{"compound": "Mg14ZnFeO16", "space_group": "Pmmm", "method": "r2SCAN+U", "field gradient Vzz (Zn) [×10²¹ V/m²]": 1.43, "field gradient's asymmetry (Zn)": 0.99, "quadrupole coupling size (Zn) [MHz]": 4.22, "highest NQR line (Zn) [MHz]": 1.12, "field gradient Vzz (Fe) [×10²¹ V/m²]": 18.9, "field gradient's asymmetry (Fe)": 0.02}
{"compound": "CsTlTiTe3", "space_group": "C2/c", "method": "r2SCAN+rVV10", "field gradient Vzz (Cs) [×10²¹ V/m²]": -5.98, "field gradient's asymmetry (Cs)": 0.24, "quadrupole coupling size (Cs) [MHz]": 0.496, "highest NQR line (Cs) [MHz]": 0.106, "field gradient Vzz (Tl) [×10²¹ V/m²]": -7.83, "field gradient's asymmetry (Tl)": 0.19}
{"compound": "Cs2TcCl2F4", "space_group": "C2/m", "method": "r2SCAN+rVV10", "field gradient Vzz (F) [×10²¹ V/m²]": 10.6, "field gradient's asymmetry (F)": 0.10}
{"compound": "KAgCd2Br6", "space_group": "C2/c", "method": "r2SCAN+rVV10", "field gradient Vzz (Cd) [×10²¹ V/m²]": 2.95, "field gradient's asymmetry (Cd)": 0.90}
{"compound": "TiGe2F8", "space_group": "C2/m", "method": "r2SCAN+U+rVV10", "field gradient Vzz (Ti) [×10²¹ V/m²]": 1.06, "field gradient's asymmetry (Ti)": 0.29, "quadrupole coupling size (Ti) [MHz]": 6.33, "highest NQR line (Ti) [MHz]": 1.34, "field gradient Vzz (Ge) [×10²¹ V/m²]": -20.2, "field gradient's asymmetry (Ge)": 0.05}
{"compound": "KBaLaBr6", "space_group": "P-31c", "method": "r2SCAN+rVV10", "field gradient Vzz (K) [×10²¹ V/m²]": 0.49, "field gradient's asymmetry (K)": 0.00, "quadrupole coupling size (K) [MHz]": 0.707, "highest NQR line (K) [MHz]": 0.354, "field gradient Vzz (Ba) [×10²¹ V/m²]": 4.09, "field gradient's asymmetry (Ba)": 0.00}
{"compound": "Ti3TaFe", "space_group": "C2/m", "method": "DFT-r2SCAN", "field gradient Vzz (Ta) [×10²¹ V/m²]": 7.90, "field gradient's asymmetry (Ta)": 0.62, "quadrupole coupling size (Ta) [MHz]": 605, "highest NQR line (Ta) [MHz]": 124, "field gradient Vzz (Fe) [×10²¹ V/m²]": 0.88, "field gradient's asymmetry (Fe)": 0.91}
{"compound": "SrY2CrN4", "space_group": "Cmcm", "method": "DFT-r2SCAN", "field gradient Vzz (Cr) [×10²¹ V/m²]": -2.21, "field gradient's asymmetry (Cr)": 0.87, "quadrupole coupling size (Cr) [MHz]": 8.00, "highest NQR line (Cr) [MHz]": 4.47}
{"compound": "tetragonal CaTiO3", "space_group": "I4/mcm", "method": "DFT-r2SCAN", "field gradient Vzz (Ca) [×10²¹ V/m²]": -3.51, "field gradient's asymmetry (Ca)": 0.00, "quadrupole coupling size (Ca) [MHz]": 3.46, "highest NQR line (Ca) [MHz]": 0.742, "field gradient Vzz (Ti) [×10²¹ V/m²]": 0.30, "field gradient's asymmetry (Ti)": 0.00, "experiment": "CaTiO3 (Pnma): field gradient asymmetry = 0.75 (for Ca, by solid-state nuclear magnetic resonance, on a powder), quadrupole coupling = 2.09 MHz (for Ca, for ⁴³Ca, by solid-state nuclear magnetic resonance, on a powder)"}
{"compound": "Cs4V2O3S4", "space_group": "Pnma", "method": "r2SCAN+rVV10", "field gradient Vzz (V) [×10²¹ V/m²]": -2.94, "field gradient's asymmetry (V)": 0.12, "quadrupole coupling size (V) [MHz]": 3.70, "highest NQR line (V) [MHz]": 0.792}
{"compound": "Nb3WTe6Se2", "space_group": "Imm2", "method": "r2SCAN+rVV10", "field gradient Vzz (W) [×10²¹ V/m²]": -18.9, "field gradient's asymmetry (W)": 0.77, "field gradient Vzz (Se) [×10²¹ V/m²]": -9.80, "field gradient's asymmetry (Se)": 0.66}
{"compound": "Ag(AsF6)2", "space_group": "P-1", "method": "r2SCAN+rVV10", "field gradient Vzz (Ag) [×10²¹ V/m²]": -22.9, "field gradient's asymmetry (Ag)": 0.16, "field gradient Vzz (As) [×10²¹ V/m²]": 3.93, "field gradient's asymmetry (As)": 0.81, "quadrupole coupling size (As) [MHz]": 29.6, "highest NQR line (As) [MHz]": 16.3}
{"compound": "Cu2CdSiSeS3", "space_group": "Cm", "method": "DFT-r2SCAN", "field gradient Vzz (Si) [×10²¹ V/m²]": -0.35, "field gradient's asymmetry (Si)": 0.85, "field gradient Vzz (Se) [×10²¹ V/m²]": 22.1, "field gradient's asymmetry (Se)": 0.38}
{"compound": "Zr4Ru7Si6", "space_group": "Im-3m", "method": "DFT-r2SCAN", "field gradient Vzz (Zr) [×10²¹ V/m²]": 14.9, "field gradient's asymmetry (Zr)": 0.00, "quadrupole coupling size (Zr) [MHz]": 63.6, "highest NQR line (Zr) [MHz]": 19.1, "field gradient Vzz (Si) [×10²¹ V/m²]": 0.16, "field gradient's asymmetry (Si)": 0.00}
{"compound": "W2CoRh", "space_group": "P4/mmm", "method": "DFT-r2SCAN", "field gradient Vzz (Rh) [×10²¹ V/m²]": -0.46, "field gradient's asymmetry (Rh)": 0.00}
{"compound": "Ce2OsRhAs2O2", "space_group": "P-4m2", "method": "DFT-r2SCAN", "field gradient Vzz (Rh) [×10²¹ V/m²]": 4.35, "field gradient's asymmetry (Rh)": 0.00, "field gradient Vzz (As) [×10²¹ V/m²]": -6.50, "field gradient's asymmetry (As)": 0.72, "quadrupole coupling size (As) [MHz]": 48.9, "highest NQR line (As) [MHz]": 26.4}